DFT results

Q: What does MACE-MPA-0+D3(BJ) (machine-learned potential) give for tetragonal Cs₂Sn₂Cl₃Br₃ (P-4m2)?
A: The V/N is 36.6 Å³ per atom.

Task: estimate the PET-OMAD-S (machine-learned potential) result for tetragonal NaLiAsPN₄ (I-4) (-1.5% uniaxial strain along [001]).
Answer: V/N 11.0 Å³ per atom

Q: What does PET-MAD-S 1.6 (machine-learned potential) give for tetragonal K₂Na₂PBr (P4mm)?
A: The V/N is 30.8 Å³ per atom.

Q: What does DFT (LDA) give for cubic diamond (carbon)?
A: The V/N is 5.5 Å³ per atom.
In experiments on it, the volume is 5.67 Å³/atom (303 K, diffraction).

Task: estimate the MACE-MPA-0 (machine-learned potential) result for Ba2HfZrO6 (P4/mmm).
Answer: V/N 15.1 Å³ per atom

Q: What does DFT (PBE) give for cubic Rb₂KGaF₆?
A: The V/N is 18.0 Å³ per atom.

Task: estimate the DFT (PBEsol) result for monoclinic SSi₃O₈ (C2).
Answer: V/N 13.7 Å³ per atom

Q: What does DFT (PBEsol) give for tetragonal TiAlN₂ (P-4m2)?
A: The V/N is 11.3 Å³ per atom.

Task: estimate the EAM (force field) result for L12 TaCo₃ (Pm-3m).
Answer: V/N 12.3 Å³ per atom
In experiments on TaCo3 (Pm-3m), the volume is 12.36 Å³/atom (diffraction).

Q: What does CHGNet 0.3.0 (machine-learned potential) give for SiGe3O8 (C2) (+3% uniaxial strain along [100])?
A: The V/N is 15.4 Å³ per atom.

Q: What does DFT (PBE) give for monoclinic MnZnSb₂O₇ (C2) (-1.6% uniaxial strain along [010])?
A: The V/N is 14.9 Å³ per atom.

Q: What does DFT (LDA) give for trigonal GeBi₂Ga₂Te₇ (P3m1)?
A: The V/N is 27.8 Å³ per atom.